Calculated properties

Compound; Space group; Functional; Remark; Volume [Å³/atom]; experiment
tetragonal Sr2ZnSn2OS6; P-42_1m; LAK; -; 25.6; -
triclinic KAg2SbS3; P-1; revPBE+D3; -; 23.4; volume = 24.70 Å³/atom (293 K, diffraction)
hexagonal WC; -; revTPSS; -; 10.3; volume = 10.38 Å³/atom (diffraction)
pyrite-type SiP2; Pa-3; vdW-DF-cx; -; 15.6; volume = 15.28 Å³/atom (diffraction)
chalcopyrite MgSiP2; I-42d; revPBE+D3; -; 20.0; volume = 20.65 Å³/atom (diffraction)
B2 RhAl; Pm-3m; PBE+D3; -; 13.1; -
hcp Tb; P6_3/mmc; optB86b-vdW; -; 30.9; volume = 31.97 Å³/atom (diffraction)
orthorhombic LiGaS2; -; PBE; -; 20.6; volume = 20.01 Å³/atom (diffraction)
orthorhombic Ba4Ru3O10; Cmce; revPBE+D3; -; 14.8; -
monoclinic Ba2V4Te3O18; C2/c; BLYP; it relaxed far from the starting structure; 17.6; volume = 15.09 Å³/atom (293 K, diffraction)
phase II CsNO3; -; PBE+D3; -; 18.1; volume = 17.70 Å³/atom (diffraction)
orthorhombic CaCl2; Pnnm; vdW-DF2; -; 29.0; volume = 28.09 Å³/atom (diffraction)
MnB4; P21/c; LAK; -; 7.3; MnB4 (C2/m): volume = 7.33 Å³/atom (diffraction)
cubic Cs2TlAgBr6; Fm-3m; rev-vdW-DF2; -; 34.4; -
Sm4GaSbS9; Aea2; r2SCAN+D3; -; 22.6; volume = 22.52 Å³/atom (293 K, diffraction)
PbCl2-type SnCl2; -; SCAN; -; 27.1; volume = 26.49 Å³/atom (diffraction)
Cs2Hg3S4; Ibam; BEEF-vdW; -; 32.5; volume = 29.19 Å³/atom (293 K, diffraction)
tetragonal UB4; P4/mbm; PBE+D3; -; 9.5; volume = 9.97 Å³/atom (diffraction)
Heusler Pd2HfAl; Fm-3m; r2SCAN0; -; 16.1; -
eta-AuSn4; Ccce; rev-vdW-DF2; -; 25.8; AuSn4 (Aea2): volume = 24.84 Å³/atom (diffraction)
Be2(BO3)(OH); Pbca; B3LYP; -; 8.4; volume = 8.27 Å³/atom (diffraction)
orthorhombic Nd2Te3; Pnma; r2SCANh; -; 33.0; volume = 31.72 Å³/atom (153 K, diffraction)
EuCdGeSe4; Ama2; AM05; -; 26.4; -
spinel Sn3N4; Fd-3m; r2SCAN; -; 13.2; -
cubic Gd2O3; Ia-3; r2SCAN; -; 15.8; volume = 15.80 Å³/atom (293 K, diffraction)
rock-salt LaSe; -; revTPSS; -; 28.0; volume = 27.82 Å³/atom (diffraction)
cubic HgCr2S4; Fd-3m; PBE0; -; 19.4; -
Ti2SnC MAX phase; -; r2SCAN; -; 14.9; -
wittichenite (BiCu3S3); -; r2SCAN; -; 19.2; volume = 19.26 Å³/atom (diffraction)
ordoñezite (ZnSb2O6); -; LDA; -; 11.1; volume = 11.19 Å³/atom (diffraction)
grossular (Ca3Al2Si3O12); -; LAK; -; 10.5; volume = 10.39 Å³/atom (293 K, diffraction)
Sr5Nb4O15; P-3c1; HSE06; -; 13.3; volume = 13.30 Å³/atom (293 K, diffraction)